Calculated properties

| compound | space group | system | functional | remark | result | experimental value |
|---|---|---|---|---|---|---|
| copper bismuth tungsten oxide (CuBiW2O8) | P1 | at 5 GPa | GGA-PBEsol | - | lattice constant a 4.937 Å; lattice constant b 6.069 Å; lattice constant c 5.904 Å; density 8.534 g/cm³; mean distance to the nearest neighbour 1.877 Å; shortest distance from Bi to its first shell of neighbours 2.294 Å | CuBiW2O8 (P1): a = 6.074, b = 6.083, c = 5.006 Å (crystal structure determination, on the paper's own axes) |
| magnesium carbide (Mg2C3) | C2/m | - | r²SCAN | - | lattice constant a 4.774 Å; lattice constant b 4.678 Å; lattice constant c 5.011 Å; density 2.592 g/cm³; mean distance to the nearest neighbour 1.687 Å; β of the conventional cell 104.3 ° | a = 4.831, b = 4.7 Å (synchrotron powder X-ray diffraction, on the paper's own axes), density 2.58 g/cm³ (β, monoclinic) |
| indium selenide (In3Se4) | R-3m | at 4 GPa | r2SCAN+D3(BJ) | - | lattice constant a 3.931 Å; lattice constant c 36.59 Å; density 6.718 g/cm³; mean distance to the nearest neighbour 2.690 Å; shortest distance from In to its first shell of neighbours 2.618 Å; longest distance from In to its first shell of neighbours 2.785 Å | In3Se4 (layered rhombohedral, R-3m) at ambient pressure: a = 3.964, c = 39.59 Å |
| Mo-Cr-Mn compound Mo4CrMn3 | P4/mmm | +2% biaxial strain in the (001) plane | r²SCAN | doubtful | lattice constant a 3.094 Å; lattice constant c 11.97 Å; density 8.701 g/cm³; mean distance to the nearest neighbour 2.640 Å; shortest distance from Cr to its first shell of neighbours 2.623 Å; longest distance from Cr to its first shell of neighbours 2.623 Å | - |
| ordered CdGeP0.5As0.5Bi | P1 | - | r²SCAN | - | lattice constant a 6.010 Å; lattice constant b 6.340 Å; lattice constant c 7.431 Å; density 6.444 g/cm³; mean distance to the nearest neighbour 2.537 Å | - |
| C2N2O6S2 | C2/c | at 6 GPa | r2SCAN+D3(BJ) | - | lattice constant a 6.325 Å; lattice constant b 7.322 Å; lattice constant c 10.92 Å; density 2.794 g/cm³; mean distance to the nearest neighbour 1.347 Å; shortest distance from N to its first shell of neighbours 1.276 Å | - |
| L12 TiPd3 | - | -2% biaxial strain in the (111) plane | r²SCAN | - | lattice constant a 3.864 Å; density 10.57 g/cm³; mean distance to the nearest neighbour 2.701 Å; shortest distance from Ti to its first shell of neighbours 2.701 Å; longest distance from Ti to its first shell of neighbours 2.764 Å; strain normal to the (111) plane 1.381 % | unstrained TiPd3 (Pm-3m): a = 3.82 Å (diffraction) |
| MgY2Ni4Si3 | P-4m2 | +1.5% biaxial strain in the (110) plane | r²SCAN | - | lattice constant a 3.992 Å; lattice constant c 9.795 Å; density 5.546 g/cm³; mean distance to the nearest neighbour 2.467 Å; shortest distance from Mg to its first shell of neighbours 2.445 Å; longest distance from Mg to its first shell of neighbours 2.445 Å | - |
| ordered Si0.5Sn0.5 | P63mc | +3% biaxial strain in the (0001) plane | r²SCAN | - | lattice constant a 4.364 Å; lattice constant c 6.928 Å; density 4.266 g/cm³; mean distance to the nearest neighbour 2.627 Å; shortest distance from Si to its first shell of neighbours 2.627 Å; longest distance from Si to its first shell of neighbours 2.655 Å | - |
| ordered Cd0.375Zn0.625Se0.5Te0.5 | R3m | - | r²SCAN | - | lattice constant a 4.275 Å; lattice constant c 84.69 Å; density 5.539 g/cm³; mean distance to the nearest neighbour 2.575 Å | - |
| C20H12N4S4 | C2/c | - | r2SCAN+D3(BJ) | - | lattice constant a 11.67 Å; lattice constant b 8.518 Å; density 1.662 g/cm³; mean distance to the nearest neighbour 1.253 Å; β of the conventional cell 104.8 ° | a = 11.796, b = 8.562, c = 18.814 Å (single crystal, 293 K, single-crystal X-ray diffraction, on the paper's own axes) |
| Fe14AlSn | Cmmm | +2% biaxial strain in the (010) plane | GGA-PBEsol | - | lattice constant a 5.933 Å; lattice constant b 7.879 Å; lattice constant c 8.129 Å; density 8.106 g/cm³; mean distance to the nearest neighbour 2.441 Å; shortest distance from Al to its first shell of neighbours 2.466 Å | - |
| Rh-Cu compound Rh8Cu | I4/mmm | - | r²SCAN | - | lattice constant a 8.037 Å; lattice constant c 3.795 Å; density 12.01 g/cm³; mean distance to the nearest neighbour 2.668 Å; shortest distance from Rh to its first shell of neighbours 2.663 Å; longest distance from Rh to its first shell of neighbours 2.697 Å | - |
| Mg-In compound MgIn7 | Fm-3m | - | r²SCAN | - | lattice constant a 9.315 Å; density 6.805 g/cm³; mean distance to the nearest neighbour 3.293 Å | - |
| B2AsBi | R3m | +1% uniaxial strain along [11-20] | r²SCAN | - | lattice constant a 3.643 Å; lattice constant c 35.71 Å; density 7.373 g/cm³; mean distance to the nearest neighbour 2.158 Å; shortest distance from Bi to its first shell of neighbours 2.278 Å; longest distance from Bi to its first shell of neighbours 2.395 Å | - |
| Si8Ge3C3Sn2 | Pm | at 3 GPa | r²SCAN | - | lattice constant a 6.395 Å; lattice constant b 3.620 Å; lattice constant c 12.21 Å; density 4.266 g/cm³; mean distance to the nearest neighbour 2.125 Å; shortest distance from Sn to its first shell of neighbours 2.186 Å | - |
| In2Ga3P4Sb | R3m | -1.5% uniaxial strain along [11-20] | r²SCAN | - | lattice constant a 4.081 Å; lattice constant c 50.26 Å; density 4.752 g/cm³; mean distance to the nearest neighbour 2.432 Å; shortest distance from In to its first shell of neighbours 2.515 Å; longest distance from In to its first shell of neighbours 2.560 Å | - |
| niobium vanadium ruthenium silicide (NbVRu3Si2) | R3m | +2% biaxial strain in the (0001) plane | r²SCAN | - | lattice constant a 4.242 Å; lattice constant c 20.11 Å; density 8.001 g/cm³; mean distance to the nearest neighbour 2.518 Å; shortest distance from V to its first shell of neighbours 2.527 Å; longest distance from V to its first shell of neighbours 3.103 Å | - |
| LaFeCN | P4/nmm | at 10 GPa | r²SCAN | - | lattice constant a 3.570 Å; lattice constant c 7.296 Å; density 7.885 g/cm³; mean distance to the nearest neighbour 1.867 Å; shortest distance from Fe to its first shell of neighbours 2.031 Å; longest distance from Fe to its first shell of neighbours 2.031 Å | - |
| ordered In0.75Ga0.25Sb | R-3m | - | r²SCAN | - | lattice constant a 4.262 Å; lattice constant c 41.29 Å; density 6.911 g/cm³; mean distance to the nearest neighbour 2.976 Å | - |
| mercury gallium selenide (HgGaSe2) | I4/mcm | at 4 GPa | r²SCAN | - | lattice constant a 7.659 Å; lattice constant c 6.113 Å; density 7.932 g/cm³; mean distance to the nearest neighbour 2.572 Å; longest distance from Hg to its first shell of neighbours 3.222 Å; change in volume -9.475 % | - |
| Nb-Al compound NbAl6 | C2/m | +1.6% uniaxial strain along [001] | r²SCAN | - | lattice constant a 9.516 Å; lattice constant b 2.835 Å; lattice constant c 8.695 Å; density 3.666 g/cm³; mean distance to the nearest neighbour 2.769 Å; shortest distance from Nb to its first shell of neighbours 2.821 Å | - |
| ordered In0.2Ga0.2Al0.6Sb | Cm | -0.8% biaxial strain in the (001) plane | r²SCAN | - | lattice constant a 22.75 Å; lattice constant b 4.382 Å; lattice constant c 6.289 Å; density 4.811 g/cm³; mean distance to the nearest neighbour 2.675 Å; shortest distance from In to its first shell of neighbours 2.792 Å | - |
| cesium iron tin fluoride (Cs2Fe3SnF12) | R-3m | - | PBE+U | - | lattice constant a 7.563 Å; lattice constant c 19.72 Å | - |